According to LDA, Ga4N3As (P3m1) (+3% uniaxial strain along [1-100]) has a near-Fermi-level density of states (DOS, window half-width ≈ 0.2 eV) of 0.090 states/eV per atom.
At the r2SCAN level, Mg₄BeCdTe₆ (magnesium beryllium cadmium telluride) (Cm) shows an ε_s of 8.
According to r²SCAN+D3(BJ), CBiO₃ (R-3m) has a min. optical phonon freq. at Γ (imag. as negative) of 41.08 1/cm.
At the PBEsol+SOC level, ZnSm₂Y intermetallic (P4mm) (cell parameters taken from MgSm₂Y) shows a near-Fermi-level density of states (DOS, window half-width ≈ 0.2 eV) of 4.543 states/eV per atom, a largest single-site spin moment (m_max) of 5.676 Bohr magnetons and a largest absolute orbital contribution to an atom's magnetic moment of 1.665 Bohr magnetons.
At the HSE06 level, GaN (gallium nitride) (R3m) (-0.8% (0001) biaxial strain) shows a computed band gap of 3.1 eV. In experiments on unstrained GaN (wurtzite, P63mc), the band gap is 3.5 eV (300 K).
According to r2SCAN, MgCdZn₄Te₆ (magnesium cadmium zinc telluride) (Pmm2) has a V/N of 30 Å3/atom.
According to SevenNet-l3i5 (machine-learned potential), MnP-type NiSi (Pnma) ([100] axis strained uniaxially by +2%) (remark: without LO-TO splitting) has a top zone-centre optical mode of 356 1/cm. In experiments on NiSi (Pnma), the highest zone-centre phonon is 398 cm⁻¹ (film, Raman scattering at room temperature).
At the HSE06 level, NaIn2ClBr2 (I4/mmm) shows a min. optical phonon freq. at Γ (imag. as negative) of -68.82 1/cm.
According to HSE06, Sr2Cu2HfSe5 (C2/m) has a computed band gap of 0.8 eV.
At the PBEsol level, Ti₂PdNi₃Al₂ intermetallic (P-4m2) (remark: without LO-TO splitting) shows a top zone-centre optical mode of 342 1/cm.
According to SevenNet-l3i5 (machine-learned potential), Al₂GeS (I-42d) (remark: without LO-TO splitting) has a top zone-centre optical mode of 322 1/cm.
At the PET-OMat-S (machine-learned potential) level, GaAl₆As₇ (gallium aluminum arsenide) (R3m) shows a ΔH_f of -0.5 eV/atom.
At the MACE-MPA-0 (machine-learned potential) level, Cr₂FeIr₉ intermetallic (P-3m1) shows a polycrystalline shear modulus in the Voigt-Reuss-Hill approximation of 221.7 GPa, a Hill-averaged Young's modulus of 547.1 GPa, a highest Γ-point phonon frequency of the simulation cell of 221.9 1/cm, an energy of mixing ΔE_mix (reference states: FeIr₃ and CrIr₃, both in space group Pm-3m) of -10.03 meV atom⁻¹, a Poisson's ratio (Hill) of 0.234 and a polycrystalline longitudinal elastic wave velocity v_l of 5.850 km s⁻¹.
According to mBEEF, Sc₃HfAl₂C₂ (scandium hafnium aluminum carbide) (P3m1) has a ΔH_f of -0.6 eV/atom.
According to rVV10, AgH₄MoNSe₄ (I-4) has a ΔH_f of -0.3 eV/atom.
According to r²SCANh, NaBe₄P₃ (sodium beryllium phosphide) (R-3m) has a V/N of 14 Å3/atom.
At the r2SCAN level, Hg7S6Se (R3m) (remark: without LO-TO splitting) shows a top zone-centre optical mode of 280 1/cm.
According to r2SCAN, ordered Zr₀.₅Ti₀.₅O₂ (I4₁md) (remark: doubtful: two programs disagree under PBEsol) has a min. optical phonon freq. at Γ (imag. as negative) of 31.58 1/cm.
At the r2SCAN level, Al₄N₃P (Pmm2) shows a near-Fermi-level density of states (DOS, window half-width ≈ 0.2 eV) of 0.053 states/eV per atom.
At the BLYP level, ZrCuGe (zirconium copper germanide) (P4/nmm) shows a computed band gap of 0.0 eV.
According to LDA, Ta3Cu (P4/mmm) has a V/N of 16 Å3/atom.
At the PBEsol level, half-Heusler TiPdGe (remark: doubtful) shows a mean clamped-ion dielectric constant of 21.58 and a static refractive index n(0) averaged over directions of 4.646.
According to r²SCAN+D3(BJ), C₅P₄ (R3c) (P = 1.5 GPa) has a (V − V_0)/V_0 of -13.74 %.
At the rSCAN level, zincblende CoN ([110] axis strained uniaxially by -4.5%) shows a near-Fermi-level density of states (DOS, window half-width ≈ 0.2 eV) of 0.677 states/eV per atom and an average band velocity magnitude at E_F of 5.145 10⁵ m/s.